With PBE, we obtain for the C38-type AlGeMn (001) surface (11.7 Å film) a WF of 4.58 eV.
With optB88-vdW, we obtain for As substituting for Pb (next to 1 C) in a sheet of Pb3Si2C3 (8.33% As) (remark: doubtful) a WF of 4.26 eV.
Calculations on a substitutional Li impurity at the Zn site (LiZn) in Co₂S₄Zn (I4₁/amd) (1 in 4) with PBEsol yield an a-axis lattice constant of 6.710 Å, a c of 9.492 Å, an average distance from the dopant site to its 4 nearest neighbors of 2.335 Å and a relative change in mean atomic volume of 0.114 %.
With PBE, we obtain for a neutral vacant Zr site (VZr) (site 2 of 3) in CHfN₃Zr₃ (R3m) (32-atom cell) an electronic DOS in a window of about ±0.4 eV centered on the Fermi energy of 0.256 states/eV per atom.
With PBEsol, we obtain for a substitutional Sb impurity at the Te site (SbTe) in a sheet of B₂CTe (25% Sb) (remark: doubtful: differences from other cells or methods may come from unequal k-meshes, smearings or other settings) an electronic DOS in a window of about ±0.4 eV centered on the Fermi energy of 0.202 states/eV per atom.
Calculations on HfNbS4 (P2/m) with PET-OMat-S (machine-learned potential) (remark: doubtful: it includes the strain energy of another functional's geometry) yield an E_f of -1.23 eV atom⁻¹.
With PET-MAD-S 1.6+D3(BJ) (machine-learned potential), we obtain for GaIn₅Se₆ (Cm) (remark: without LO-TO splitting) a highest-frequency Γ mode without LO–TO splitting of 259 cm-1.
Calculations on a substitutional Br impurity at the Se site (BrSe) (site 3 of 4) in MoNbSe₈W₂ (P6̄m2) (1 in 24) with rev-vdW-DF2 (remark: doubtful: it includes the strain energy of another functional's geometry) yield a substitution energy of 0.88 eV.
Calculations on neutral Pb on the Se site (PbSe) in rock salt PbSe (Fm3̄m) (32-atom cell, Se-rich) with PET-OMat-S (machine-learned potential) yield a formation enthalpy of 3.73 eV.
With PBE, we obtain for the ordered Ta₀.₅Nb₀.₅C (112̄0) surface (P6̄m2) (9.3 Å film) an electronic DOS in a window of about ±0.2 eV centered on the Fermi energy of 0.361 states/eV per atom.
In the lab, Mg0.5Zn0.5O (alloy) shows a band gap of 4.5 eV (film). With PBE+D3(BJ), we obtain for ordered Mg₀.₅Zn₀.₅O (P3m1) (under -1.5% of biaxial strain in the (0001) plane) a calculated max. energy gap near E_F of 1.805 eV and a calculated gap between the highest occupied and lowest unoccupied levels of 1.805 eV.
With PET-OMAD-S (machine-learned potential), we obtain for the hexagonal GeO₂ (0001) surface (9.6 Å film) a surface energy of 0.66 J/m2.
With LDA, we obtain for ordered SrZr₀.₅Ti₀.₅O₃ (I4/m) an E_f of -3.65 eV atom⁻¹.
Calculations on the GeN₄Si₂ (010) surface (P2₁/m) (5.9 Å film) with PET-MAD-S 1.6+D3(BJ) (machine-learned potential) yield a surface energy of 2.86 J/m2.
Calculations on the Al₄GeO₈ (001) surface (C2/m) (7.6 Å film) with HSE06@PBE yield a valence band maximum below the vacuum level of 7.93 eV.
With PBEsol, we obtain for a neutral vacant La site (VLa) (next to 2 Au, 8 Pt and 8 Si) in AuLa₂Pt₃Si₄ (C2) (30-atom cell) an electronic DOS in a window of about ±0.4 eV centered on the Fermi energy of 0.417 states/eV per atom.
Measurements on GeSe (R3m) find c = 10.01 Å (powder XRD). Measurements on GeSe (Pnma) find a density of 5.6 g/cm³. Calculations on rhombohedral GeSe (R3m) with rev-vdW-DF2 yield an a-axis lattice constant of 3.962 Å, a c of 10.20 Å, a mass density of 5.448 g/cm^3, an average nearest-neighbor distance ⟨d_NN⟩ of 2.676 Å and an avg. interlayer spacing of 3.399 Å.
With PBE+D3(BJ), we obtain for a substitutional I impurity at the Te site (ITe) (site 1 of 5) in ordered HfSe₀.₇₅Te₁.₂₅ (P3m1) (1 in 15) an electronic DOS in a window of about ±0.4 eV centered on the Fermi energy of 0.271 states/eV per atom.
Calculations on TiSnS4 (Imma) with PBEsol yield a V/N of 21.6 Å^3/atom.
With r²SCAN, we obtain for a neutral vacant N site (VN) (next to 2 Si) in GeN₈Si₄Zr (I4̄) (28-atom cell) a maximum host-atom displacement of 0.321 Å.
With vdW-DF-cx, we obtain for a sheet of BN (P-6m2) (4 layers) (remark: doubtful) an average electron effective mass of 0.75 m_e.
With r²SCAN, we obtain for the C40 NbSi₂ (0001) surface (13.1 Å film) an electronic DOS in a window of about ±0.2 eV centered on the Fermi energy of 0.595 states/eV per atom.
Calculations on the NiAs-type BiNi (101̄0) surface (10.7 Å film) with PW91 (remark: doubtful: it includes the strain energy of another functional's geometry) yield a surface energy of 0.65 J/m2.
With PET-MAD-S 1.6 (machine-learned potential), we obtain for MnCu (R-3m) a V/N of 11.1 Å^3/atom.